DFT (PBEsol) predicts that AgCuSc2Se4 (silver copper scandium selenide) in I-42m, No. 121 ([001] axis strained uniaxially by -0.75%) has a calculated bandgap energy of 1.3 eV. In experiments on CdZn4S5 (alloy, F-43m), the band gap is 3.25 eV (film, 190 nm, optical absorption). RS-DDH gives CdZn4S5 in R3m (+5.4% shear strain between [0001] and [11-20]) a calculated bandgap energy of 2.9 eV. hybrid DFT (HSE06) gives Rb2TeO2F4 in I4/m, No. 87 ([001] axis strained uniaxially by -1.6%) a calculated bandgap energy of 5.3 eV. hybrid DFT (HSE06) predicts that YScO2S in P4mm, No. 99 has a calculated bandgap energy of 4.4 eV. hybrid DFT (HSE06) predicts that zinc-blende cobalt mononitride has a calculated bandgap energy of 0.0 eV. In experiments on unstrained Ga2S3 (monoclinic, Cc), the band gap is 3.05 eV (single crystal, 300 K, thermoreflectance). WC predicts that α′-gallium(III) sulfide in Cc, No. 9 ((001) in-plane biaxial strain of +2.4%) has a calculated bandgap energy of 1.6 eV. hybrid DFT (HSE06) gives Ta3Zr5 intermetallic in P4/mmm, No. 123 (remark: doubtful: it relaxed to a cell whose proportions differ from the given one's by over 8%) a calculated bandgap energy of 0.0 eV. HSE03+SOC gives Sn2TiTe6 (tin titanium telluride) in C2/m, No. 12 a calculated bandgap energy of 0.0 eV. HSEsol gives Ga2AlP2Sb in I-4m2, No. 119 (at 3 GPa) a calculated bandgap energy of 1.3 eV. vdW-DF2 predicts that gold difluoride (AuF2) in Cmce, No. 64 ([001] axis strained uniaxially by -2%) has a calculated bandgap energy of 0.0 eV. hybrid DFT (HSE06) gives MgCd3S4 (magnesium cadmium sulfide) in P3m1, No. 156 ([0001] axis strained uniaxially by -1.5%) a calculated bandgap energy of 2.6 eV. Experiment gives CaTe (Fm-3m) an optical gap of 4.1 eV. DFT (LDA) gives B1 calcium telluride a calculated bandgap energy of 1.4 eV. CAM-B3LYP gives SrCdAsI in R-3m (remark: doubtful: the k-mesh, or the interpolation on it, may be too coarse) a calculated bandgap energy of 4.4 eV. hybrid DFT (HSE06) gives HfCoCuAl intermetallic in Pmm2, No. 25 a calculated bandgap energy of 0.0 eV. hybrid DFT (HSE06) predicts that SrGe4Se5 in Immm, No. 71 has a calculated bandgap energy of 1.0 eV. DFT (PBEsol) gives GeSi5 in Imm2 (on the lattice of SnSi5) a calculated bandgap energy of 0.5 eV. r2SCAN+D3(BJ)-ATM predicts that BaCaSnF8 (barium calcium tin fluoride) in Cm, No. 8 has a calculated bandgap energy of 5.3 eV. vdW-DF-cx predicts that MgLaPtAu intermetallic in R3m, No. 160 has a calculated bandgap energy of 0.0 eV. DFT (PBEsol) predicts that MgS in P63mc has a calculated bandgap energy of 3.3 eV. DFT (r2SCAN) gives cubic calcium hexafluorozirconate ((001) in-plane biaxial strain of +0.8%) a calculated bandgap energy of 7.6 eV. evGW@r2SCAN gives LiZrRhSn in F-43m (-2.25% biaxial strain in the (001) plane, other dimensions held) a calculated bandgap energy of 1.8 eV. HISS gives Ti3Mo2Pt intermetallic in P4/mmm, No. 123 (at 4 GPa) a calculated bandgap energy of 0.0 eV. optB88-vdW predicts that YCu2Ga3 intermetallic in P6/mmm, No. 191 has a calculated bandgap energy of 0.0 eV. TM gives ScZrRhCu in F-43m a calculated bandgap energy of 0.0 eV. hybrid DFT (HSE06) predicts that pentalithium gallate (Li5GaO4) in P2/m, No. 10 has a calculated bandgap energy of 5.7 eV. Measurements on unstrained Ba2LaBiO6 (C2/m) find a band gap of 1.6 eV (optical absorption). HSE12 gives Ba2LaBiO6 (barium lanthanum bismuth oxide) in C2/m, No. 12 ([010] axis strained by -4.5%, remaining dimensions unchanged) a calculated bandgap energy of 4.3 eV. hybrid DFT (HSE06) predicts that In5Sb3S3 in Pmm2, No. 25 has a calculated bandgap energy of 0.3 eV. DD-RSH-CAM predicts that YInGa2N4 (yttrium indium gallium nitride) in I-4, No. 82 ((001) in-plane biaxial strain of -3.6%) has a calculated bandgap energy of 2.9 eV. PBEsol+SOC predicts that LiMgAgTe2 in I-4m2 has a calculated bandgap energy of 0.5 eV. GW (G0W0@PBE) predicts that half-Heusler titanium cobalt antimonide has a calculated bandgap energy of 1.4 eV. HISS gives LuInSe2 (lutetium indium selenide) in R3m, No. 160 ((0001) in-plane biaxial strain of +0.5%) a calculated bandgap energy of 1.2 eV. hybrid DFT (HSE06) predicts that Pt5AgP (platinum silver phosphide) in P4/mmm, No. 123 has a calculated bandgap energy of 0.0 eV.